DFT (r2SCAN) run on Ba2NI [R3m] finished: high-frequency dielectric constant ε∞ (r2SCAN) = 5.56
DFT (r2SCAN) run on LiTbW2O8 [P2] (remark: without LO-TO splitting) finished: highest-frequency Γ mode without LO–TO splitting = 923 cm-1
r²SCAN+rVV10 run on AuGeAs [P213] finished: formation enthalpy = -0.01 eV/atom
hybrid DFT (HSE06) run on YBr4O3Cl [Pc] finished: computed E_gap = 2.96 eV
DFT (r2SCAN) run on La2GaSiH3 [Amm2] finished: computed E_gap = 0.00 eV
DFT (r2SCAN) run on ZrTlS2 [P63/mmc] finished: formation enthalpy = -1.36 eV/atom
r²SCAN+rVV10 run on RhRuZrLi [F-43m] finished: mean atomic volume = 14.8 Å3/atom
DFT (r2SCAN) run on scheelite VErO4 finished: theoretical density = 6.81 g cm⁻³, ΔE vs. competing phases = 22 meV per atom
hybrid DFT (HSE06) run on Li3ClF6 [C2/m] finished: net magnetization = 0.00 μ_B/atom
r²SCAN+rVV10 run on PdCs2ICl5 [I4mm] finished: formation enthalpy = -1.43 eV/atom
DFT (PBEsol) run on NiCaSr2Si [P-6m2], wavelength: 633, thickness: 10 finished: CIE b* = 10, CIELAB chroma = 10, solar-weighted absorptance of a planar surface = 38 %, visible light transmission (VLT) at 10 nm film thickness = 56 %, photon-energy span of the hyperbolic band = 0.00 eV, difference in %R between polarizations (λ = 633 nm) = 36 points
DFT (r2SCAN) run on MgAlGe [P4/nmm] finished: formation enthalpy = -0.06 eV/atom
hybrid DFT (HSE06) run on Li2SbAsTe4 [R-3m] finished: computed E_gap = 0.93 eV
DFT (r2SCAN) run on CsCl-type AlCo finished: theoretical density = 6.27 g cm⁻³, ΔE vs. competing phases = -99 meV per atom, cohesive energy per atom = 4.70 eV/atom, DOS(EF) = 0.18 per eV per atom [experiment: density = 6.04 g/cm³]
hybrid DFT (HSE06) run on SbTeI [C2/m] finished: computed lowest direct bandgap = 1.70 eV
DFT (r2SCAN) run on LiSbSe2 [R-3m] finished: theoretical density = 5.12 g cm⁻³, ΔE vs. competing phases = 19 meV per atom, cohesive energy per atom = 2.99 eV/atom
hybrid DFT (HSE06) run on SnI [R-3m] finished: computed E_gap = 0.05 eV
r²SCAN+rVV10 run on LiSO3F [C2/m] finished: mean atomic volume = 12.2 Å3/atom [experiment: volume = 13.50 Å³/atom (diffraction)]
a calculation of effective masses (r²SCAN on HSE06+D3's structure, without spin-orbit coupling) run on SiAsH [Pnma] finished: mh* along the lightest direction = 0.61 m_e, largest principal effective mass of holes = 1.62 m_e, VB1–VB2 splitting at the VBM = 0.62 eV, closest approach in energy of the next band to the lowest conduction band in the vicinity of the CBM = 0.00 eV, smallest energy separation to the next band among states near the valence band maximum = 0.53 eV
DD-r²SCANH with spin-orbit coupling run on TaTl3O4 [P63] finished: Eg^dir − Eg (DD-r2SCANH) = 0.33 eV
DFT (r2SCAN) run on TiSe3 [P21/m], temperature: 600, doping: 21 finished: conductivity effective mass m*c at 600 K for an electron concentration of 10²¹ cm⁻³ = 0.55 m_e, n-type Fermi surface complexity factor Nv*K* (10²¹ cm⁻³, 600 K) = 9.2, maximum n-type power factor along the best axis at 600 K (τ = 10 fs) = 207.0 μW/(cm K²), hole conductivity effective mass at p = 10²¹ cm⁻³ and 600 K = 0.99 m_e, hole complexity factor at 600 K and p = 10²¹ cm⁻³ = 1.7, maximum p-type power factor along the best axis at 600 K (τ = 10 fs) = 49.0 μW/(cm K²)
linear response in PBEsol run on Ir2La2I [R-3m] finished: total EPC strength = 0.44
HSE06+D3 run on AuBr [P42/ncm] finished: formation enthalpy = -0.04 eV/atom [experiment: formation enthalpy = -14 kJ/mol, or -0.07255 eV/atom (powder, 298.15 K, evaluated thermochemical table)]
PBEsol, from the optical spectrum run on Li3PdGa [R3m], wavelength: 633, thickness: 10 finished: ωp,intra = 5.64 eV